Simulation summary

Formula	Space group	Functional	Bulk modulus [GPa]	experiment
vanadium(IV) oxide(B)	C2/m, #12	r2SCAN+U	178	VO2 (C2/m): bulk modulus = 129.1 GPa (nanostructure, X-ray diffraction in a diamond anvil cell)
Rh7In	Fm-3m	r2SCAN meta-GGA	248	-
scandium iron silicide (ScFe2Si2)	I4/mmm, #139	r2SCAN meta-GGA	133	-
AgMnF6	P-1	r2SCAN meta-GGA	34	-
Zr2Mn3Ni intermetallic	P6_3/mmc, #194	r2SCAN meta-GGA	108	-
HfZr2Rh3	P-3m1	r2SCAN meta-GGA	177	-
TiMo7 intermetallic	Im-3m, #229	r2SCAN meta-GGA	254	-
Mn3Al2Ge3O12	Ia-3d	r2SCAN+U	158	-
CsSn2(AsO4)3	R-3c, #167	r2SCAN meta-GGA	100	-
magnesium mercury telluride (Mg2HgTe3)	Cc, #9	r2SCAN+rVV10	40	-
Hf6NiAl2	P-62m	r2SCAN meta-GGA	126	-
titanium niobium carbide (TiNb5C6)	C2/m, #12	r2SCAN meta-GGA	304	-
strontium scandium fluoride (SrSc2F8)	I-42m, #121	r2SCAN meta-GGA	76	-
CuAl3As2Se2	P-4m2, #115	r2SCAN meta-GGA	74	-
chalcopyrite zinc germanium diphosphide	I-42d, #122	r2SCAN meta-GGA	84	bulk modulus = 79 GPa (energy-dispersive x-ray diffraction in a diamond anvil cell)
Th2Cu2Pb intermetallic	P4/mbm, #127	r2SCAN meta-GGA	87	-
antiperovskite Mg3PN	-	r2SCAN+rVV10	101	-
Na2Ni3(PO4)2(OH)2	C2/m	r2SCAN+U	96	-
Li2BaGeSe4	I-42m	r2SCAN+rVV10	38	-
germanium ditelluride (GeTe2)	P-3m1, #164	r2SCAN+rVV10	59	-
lanthanum lead hydride (La2PbH2)	I4/mmm, #139	r2SCAN meta-GGA	55	-
CuGa3As2Te2	P-4m2, #115	r2SCAN+rVV10	66	-
Pb3GeTe4	Pm-3m, #221	r2SCAN+rVV10	46	-
rock-salt baria	-	r2SCAN meta-GGA	76	bulk modulus = 74.06 GPa (298 K, isothermal)